HSE12s run on orthorhombic ordered Zr0.6Ti0.4N (space group Immm), (010) slab, 4.4 Å film (remark: doubtful) finished: DOS within ~0.2 eV of E_F = 0.413 states/eV per atom
PBEsol run on tetragonal Ta7W (space group P-4m2) finished: volume = 17.8 Å³ per atom
rev-vdW-DF2 run on orthorhombic MgZr3N (space group Cmcm) finished: DOS within ~0.4 eV of E_F = 0.680 states/eV per atom
BEEF-vdW run on tetragonal MoRh2Cu (space group I4/mmm), (100) slab, 3.8 Å film finished: electron work function = 5.16 eV
mBEEF run on rhombohedral ordered Cd0.6Hg0.4S0.4Te0.6 (space group R3m), (11-20) slab, 6.6 Å film finished: ionization energy = 5.66 eV
PET-MAD-S 1.6 (machine-learned potential) run on rhombohedral NaCa3Ta4N8 (space group R-3m) finished: polycrystalline shear modulus in the Voigt-Reuss-Hill approximation = 133.1 GPa, isotropic Young's modulus in the Voigt–Reuss–Hill (VRH) scheme = 325.8 GPa, elastic modulus C11 = 417.8 GPa, elastic modulus C12 = 115.7 GPa, elastic modulus C13 = 91.24 GPa, elastic modulus C33 = 350.5 GPa
SevenNet-0 (machine-learned potential) run on gallium phosphide, Br substitutional on P, 1 in 16 finished: substitutional energy = 0.11 eV
optB88-vdW run on Yb2PdIr3 (space group R-3m) (remark: doubtful: it includes the strain energy of another functional's geometry) finished: ΔH_mix relative to YbIr2 (Fd-3m) and YbPd2 (Fd-3m) = 21.06 meV per atom
r2SCAN run on trigonal La3N2S (space group P-3m1), (11-20) slab, 5.7 Å film finished: mean nearest-neighbour distance = 2.408 Å, slab thickness between the outermost nuclei = 4.333 Å, shortest nearest-neighbor distance = 2.166 Å
PBEsol run on tetragonal Fe6CoPt2Ni (space group P4mm), Cu substitutional on Fe (next to 4 Fe and 8 Pt), 8.33% Cu finished: DOS within ~0.4 eV of E_F = 0.895 states/eV per atom, spin polarisation near the Fermi level = -37.15 %, net spin magnetic moment per cell = 35.7 Bohr magnetons, largest local magnetic moment (spin contribution) = 3.155 Bohr magnetons
HSE06 run on Sn3Ge3Si (space group Imm2), neutral Sn vacancy (site 2 of 6), 28-atom cell, from the pure elements (remark: doubtful: it includes the strain energy of another functional's geometry) finished: energy of formation = 2.31 eV
HSE06 run on tetragonal SrRuIrSi2 (space group I-4m2) finished: calculated band gap = 0.00 eV
PBEsol run on tetragonal Y5SnSe4 (space group I4/m) finished: ΔH_f = -1.67 eV atom⁻¹
PBEsol run on tetragonal Cs5AuO2Te (space group P4/mmm) finished: volume = 37.7 Å³ per atom
PBEsol run on rhombohedral LaAuO (space group R-3m), (11-20) slab, 4.1 Å film finished: electron affinity = 2.72 eV
PBEsol run on tetragonal LaScPd2 (space group P4/mmm) finished: volume = 20.3 Å³ per atom
MACE-MPA-0 (machine-learned potential) run on rhombohedral RhCoPt2 (space group R-3m), (11-20) slab, 9.4 Å film finished: surface energy per unit area = 2.19 J m-2
r2SCAN run on Cd3HgSn2Si2P8 (space group C2) finished: volume = 23.4 Å³ per atom
SevenNet-0 (machine-learned potential) run on YNi4Zn8 (space group C2/m), Co substituting for Ni, 1 in 8 finished: substitutional energy = 0.51 eV
MACE-MPA-0 (machine-learned potential) run on monoclinic ordered Sn0.75Ge0.25O2 (space group Cm), neutral O vacancy (site 5 of 8), 36-atom cell, from the pure elements finished: energy of formation = 3.78 eV
DD-RSH-CAM run on fergusonite lanthanum niobate, Ta substitutional on La, 1 in 4 finished: calculated largest eigenvalue gap in the neighborhood of the Fermi level = 3.028 eV, calculated E_gap (HOMO-LUMO) = 2.210 eV, net spin magnetic moment per cell = 2 Bohr magnetons, largest local magnetic moment (spin contribution) = 0.565 Bohr magnetons [experimental value: undoped LaNbO4 (monoclinic fergusonite, C2/c): band gap 4.35 eV (powder, UV-vis diffuse reflectance)]
r2SCAN run on Pb4Sn4Se3Te5 (space group Cm), Tl substituting for Pb (site 2 of 3), 25% Tl finished: a-axis lattice constant = 15.41 Å, lattice parameter b = 8.906 Å, c = 7.793 Å, average distance from the dopant site to its 6 nearest neighbors = 3.268 Å, ΔV/V (per-atom volumes) = -1.241 %
r2SCAN+rVV10 run on orthorhombic VSnS4 (space group Pmn2_1), 2D form, 2 layers finished: total magnetic moment per atom = 0.17 μB/atom
r2SCAN run on Sc2Pt5Ge (space group Pbam) finished: DOS within ~0.4 eV of E_F = 0.544 states/eV per atom
PBEsol run on AgInHfS3 (space group Cmcm), (010) surface, 22.5 Å film finished: electron affinity = 4.49 eV
MACE-MPA-0 (machine-learned potential) run on orthorhombic Rb2PdO2 (space group Cmc2_1), Ba substitutional on Rb (4-fold site), 1 in 12 finished: substitutional energy = -1.36 eV
r2SCAN run on Pb2Sn2S3Se (space group P4mm), neutral Se-on-S antisite (site 1 of 3), 32-atom cell finished: avg. 1NN radial relaxation around the defect (+ outward, − inward) = 0.053 Å, maximum host-atom displacement = 0.112 Å
optB88-vdW run on triclinic Y3Rh4In7 (space group P-1), neutral Y antisite on the Rh site (9-fold site), 28-atom cell finished: DOS within ~0.4 eV of E_F = 0.549 states/eV per atom
PBEsol run on rhombohedral Co4Ga3Sn (space group R-3m), Sb substitutional on Sn, 1 in 4 finished: DOS within ~0.4 eV of E_F = 0.582 states/eV per atom, spin polarisation near the Fermi level = 5.78 %, largest local magnetic moment (spin contribution) = 0.626 Bohr magnetons
HSE06 run on In2Al2AsSb3 (space group P3m1) finished: average electron effective mass = 0.06 m₀
HSE06 run on SrGeV2O8 (space group C2/m), (100) surface, 12.6 Å film finished: mean nearest-neighbour distance = 1.753 Å, slab thickness between the outermost nuclei = 11.91 Å, shortest nearest-neighbor distance = 1.599 Å
HISS run on trigonal YAgS2 (space group P3m1) finished: calculated E_g (direct) = 3.853 eV